Simulation summary

When PbSc$_2$S$_4$ in Pnma (wavelength: 193) is calculated with HSE06, the index of refraction at λ = 193 nm (HSE06) is 1.82 and the double refraction at 193 nm calculated from HSE06 hybrid-functional bands is 0.084. We ran AMSET without the carriers' screening of phonons (r2SCAN's bands fitted to HSE06's, with spin-orbit coupling) on BaSe$_2$ in C2/c (temperature: 600, bands: hse06, carriers: electrons, doping: 19) and found that its μ$_n$ at 600 K from AMSET is 20 cm2/V·s, its AMSET electron mobility along the second-best axis at 600 K is 12 cm2/V·s, its POP share of the total electron scattering rate at 600 K (pure crystal) is 87 %, its inverse electron lifetime due to polar phonons in the impurity-free crystal at 600 K is 259.7 per ps, its electron mobility at n = 10¹⁹ cm⁻³ and 600 K (AMSET) is 18 cm2/V·s and its electrical conductivity σ calculated with AMSET for 10¹⁹ cm⁻³ electron doping at 600 K is 28 S/cm. We ran Boltzmann equation in r2SCAN on γ-MnSe (remark: without scattering by spins) and found that its maximum-to-minimum directional phonon thermal conductivity ratio at 300 K from the r²SCAN functional is 1.2, its lowest directional κ$_L$ at 300 K (r2SCAN) is 8.87 W m⁻¹ K⁻¹ and its r2SCAN BTE lattice thermal conductivity at 300 K, averaged over x, y and z is 9.34 W m⁻¹ K⁻¹. We ran PBEsol on Sc$_2$CoGa$_2$Al$_{10}$(114) in P4/mmm (spin-unpolarized) and found that its work function Φ is 4.33 eV. When hexagonal antiperovskite Ba$_3$BiN is calculated with r²SCAN, the formation enthalpy is -1.04 eV atom⁻¹. Measurements on PON (alloy, I-42d) find a formation enthalpy of -371.7 kJ/mol (298 K, high-temperature solution calorimetry in sodium molybdate melt). We ran r²SCAN on PON in Cc and found that its formation enthalpy is -1.28 eV atom⁻¹. We ran r²SCAN on Zr$_2$CoNiGeSb(102) in I2$_1$2$_1$2$_1$ (spin-unpolarized) and found that its E$_{surf}$ is 1.99 J m⁻². When Er$_2$HfS$_5$(10$\bar{1}$) in C2/m is calculated with r2SCAN+rVV10, the E$_{surf}$ is 0.74 J m⁻². We ran HSE06 on (SOF$_3$)(BF$_4$) in P3m1 and found that its computed electronic band gap is 6.19 eV. We ran HSE06+D3 on Cu4Ge2HI4Br in P-3m1 and found that its computed electronic band gap is 1.34 eV. When Mg₂PbN in R-3m is calculated with phonons alone in r2SCAN, at 300 K, the electron mean free path λ at 300 K (r2SCAN) is 5.7 nm. When Y$_6$Sc$_7$Te$_{14}$ in R$\bar{3}$ (wavelength: 633, thickness: 10) is calculated with r²SCAN, the CIE 1976 colour parameter b* is -20, the C* value in CIELAB colour space is 20, the flat-surface solar absorptance is 54 %, the daylight transmittance at a film thickness of 10 nm is 78 %, the width of the photon-energy interval showing hyperbolic behaviour is 0.00 eV and the polarization contrast in reflectance at 633 nm is 3 points. We ran r²SCAN on stannite Cu$_2$ZnSiTe$_4$(001) and found that its E$_{surf}$ is 0.38 J m⁻². When CuZnAuSiTe4 in I-4 (temperature: 300, bands: hse06, carriers: electrons, doping: 19) is calculated with strained cells' levels (r2SCAN, without spin-orbit coupling), the deformation potential Ξ of the conduction band is 5.9 eV. Experimentally, LaSi2 (I41/amd) has a superconducting temperature of 2.3 K (tetragonal). When α-ThSi2-type LaSi$_2$ is calculated with isotropic Eliashberg theory in r2SCAN, the superconducting T$_c$ within the isotropic approximation to Eliashberg theory is 1.9 K. We ran r²SCAN on CaNbN2 in R-3m and found that its theoretical density is 5.53 g cm⁻³, its ΔE vs. competing phases is 18 meV per atom, its cohesive energy of the solid is 5.89 eV atom⁻¹ and its density of states at the Fermi level is 0.41 per eV per atom.